{"formula": "A15 V3Sn", "xc": "PBEsol+SOC", "average DOS within approximately ±0.4 eV of the Fermi level [states/eV per atom]": 1.405}
{"formula": "Hf2Zr2C3S", "sg": "Cmmm", "case": "1 + 1 superlattice", "xc": "r²SCAN", "density [g/cm^3]": 9.056, "average nearest-neighbor distance ⟨dNN⟩ [Å]": 2.344, "lattice parameter along the a axis [Å]": 6.872, "lattice parameter b [Å]": 9.610, "c lattice constant [Å]": 3.374, "average bond length from Hf to its 6 closest atoms [Å]": 2.408}
{"formula": "LaVN2", "sg": "P4/mmm", "xc": "r²SCAN", "density [g/cm^3]": 6.635, "average nearest-neighbor distance ⟨dNN⟩ [Å]": 2.134, "lattice parameter along the a axis [Å]": 3.931, "c lattice constant [Å]": 3.528, "average bond length from V to its 4 closest atoms [Å]": 1.965}
{"formula": "Ge4SeSTe2", "sg": "Pm", "case": "2 + 2 superlattice", "xc": "HSE", "optical transition energy (median) [eV]": 2.913}
{"formula": "ordered Zr0.5Ti0.5NiPd", "sg": "Cmmm, no. 65", "case": "(1+1) SL", "xc": "MACE-MPA-0 (machine-learned potential)", "enthalpy of formation [eV atom⁻¹]": -0.47}
{"formula": "Ir3Co", "sg": "I4/mmm", "xc": "vdW-DF-cx", "remark": "doubtful: it includes the strain energy of another functional's geometry", "enthalpy of formation [eV atom⁻¹]": 0.01}
{"formula": "dinickel boride (Ni2B)", "sg": "I4/mcm, no. 140", "measured": "volume = 8.82 Å³/atom (diffraction)", "xc": "HSE", "volume [Å3/atom]": 8.5}
{"formula": "ZrTiAl6", "sg": "I4mm", "case": "1 + 1 superlattice", "xc": "GGA-PBEsol", "average DOS within approximately ±0.4 eV of the Fermi level [states/eV per atom]": 0.322}
{"formula": "orthorhombic copper germanium selenide", "measured": "formation enthalpy = -173.9 kJ/mol (298 K, EMF)", "xc": "r²SCAN", "enthalpy of formation [eV atom⁻¹]": -0.30}
{"formula": "Nb5V5Cr2", "sg": "Pmma, no. 51", "case": "(2+2) SL", "xc": "GGA-PBEsol", "volume [Å3/atom]": 14.6}
{"formula": "NbMoS4", "sg": "R-3m, no. 166", "case": "(1+1) SL", "xc": "rev-vdW-DF2", "average DOS within approximately ±0.4 eV of the Fermi level [states/eV per atom]": 0.480}
{"formula": "HfZrTeSe", "sg": "Pm", "case": "1 + 1 superlattice", "xc": "GGA-PBEsol", "volume [Å3/atom]": 21.6}
{"formula": "Mg4Ru2CuAg", "sg": "P4/mmm, no. 123", "case": "(2+2) SL", "xc": "r²SCAN", "density [g/cm^3]": 6.318, "average nearest-neighbor distance ⟨dNN⟩ [Å]": 2.718, "lattice parameter along the a axis [Å]": 4.246, "c lattice constant [Å]": 13.72, "average bond length from Cu to its 12 closest atoms [Å]": 2.800, "average bond length from Ag to its 12 closest atoms [Å]": 2.841}
{"formula": "titanium monosulphide (TiS)", "sg": "P-6m2, no. 187", "xc": "PBEsol+SOC", "average DOS within approximately ±0.4 eV of the Fermi level [states/eV per atom]": 0.355}
{"formula": "LiCu3", "sg": "I4/mmm, no. 139", "xc": "HSE03+SOC", "average DOS within approximately ±0.4 eV of the Fermi level [states/eV per atom]": 0.243}
{"formula": "ordered Al0.5Ga0.5N", "sg": "R3m, no. 160", "case": "(1+1) SL", "xc": "DFT-LDA", "K0 [GPa]": 206}
{"formula": "AgCu", "sg": "R-3m, no. 166", "xc": "rSCAN", "remark": "doubtful: it includes the strain energy of another functional's geometry", "enthalpy of formation [eV atom⁻¹]": 0.14}
{"formula": "MnPdAl2", "sg": "P4/mmm, no. 123", "xc": "LAK", "remark": "doubtful", "volume [Å3/atom]": 14.7}
{"formula": "monoclinic CoGe", "sg": "C2/m", "xc": "r²SCAN", "volume [Å3/atom]": 13.0}
{"formula": "In2Ga2N3As", "sg": "P3m1, no. 156", "xc": "GGA-PBEsol", "volume [Å3/atom]": 16.0}
{"formula": "Sc2SeSF2", "sg": "P21/m", "case": "4 + 4 superlattice", "xc": "GGA-PBEsol", "remark": "doubtful: the gap is so narrow that the bands may be inverted", "harmonic mean of the directional hole effective masses [m0]": 0.514}
{"formula": "Ni2SnTe2", "case": "2D sheet, bilayer, 0° twist, Te atop Te", "xc": "r2SCAN+D3(BJ)", "lattice parameter along the a axis [Å]": 3.813, "average nearest-neighbor distance ⟨dNN⟩ [Å]": 2.541, "separation of the outermost nuclei along the surface normal [Å]": 14.19, "center-to-center interlayer distance [Å]": 8.958}
{"formula": "Pd6CuAuIn2", "sg": "P-1, no. 2", "case": "(2+2) SL", "xc": "GGA-PBEsol", "average DOS within approximately ±0.4 eV of the Fermi level [states/eV per atom]": 0.435}
{"formula": "B11 TiAu", "measured": "TiAu (Pm-3m): volume = 17.23 Å³/atom (diffraction)", "xc": "r²SCAN", "volume [Å3/atom]": 16.9}
{"formula": "PbAt2", "case": "2D sheet, parallel-stacked bilayer with At directly above non-interfacial At", "xc": "r2SCAN+rVV10", "ionization energy [eV]": 6.01}
{"formula": "Ni2C", "sg": "P6_3/mmc, no. 194", "xc": "r²SCAN", "enthalpy of formation [eV atom⁻¹]": 0.24}
{"formula": "Pb5SnSe6", "sg": "P4/mmm", "xc": "HSE", "computed electronic band gap [eV]": 0.35}
{"formula": "BaPtGaGe2", "sg": "I4mm, no. 107", "xc": "OFR2", "remark": "doubtful: it includes the strain energy of another functional's geometry", "enthalpy of formation [eV atom⁻¹]": -0.69}
{"formula": "BiSeCl", "sg": "P63mc", "xc": "rVV10", "remark": "doubtful: it includes the strain energy of another functional's geometry", "enthalpy of formation [eV atom⁻¹]": -0.74}
{"formula": "Co4Pt2Cu3Ni3", "sg": "Pmm2, no. 25", "case": "(1+1) SL", "xc": "TM", "magnetic moment [μB/atom]": 0.80}
{"formula": "SrY2Se2S2", "sg": "P2, no. 3", "case": "(2+2) SL", "xc": "PET-MAD-S 1.6+D3(BJ) (machine-learned potential)", "volume [Å3/atom]": 28.2}
{"formula": "yttrium nickel borocarbide (YNi2B2C)", "sg": "I4/mmm, no. 139", "xc": "DFT-LDA", "average DOS within approximately ±0.4 eV of the Fermi level [states/eV per atom]": 0.428}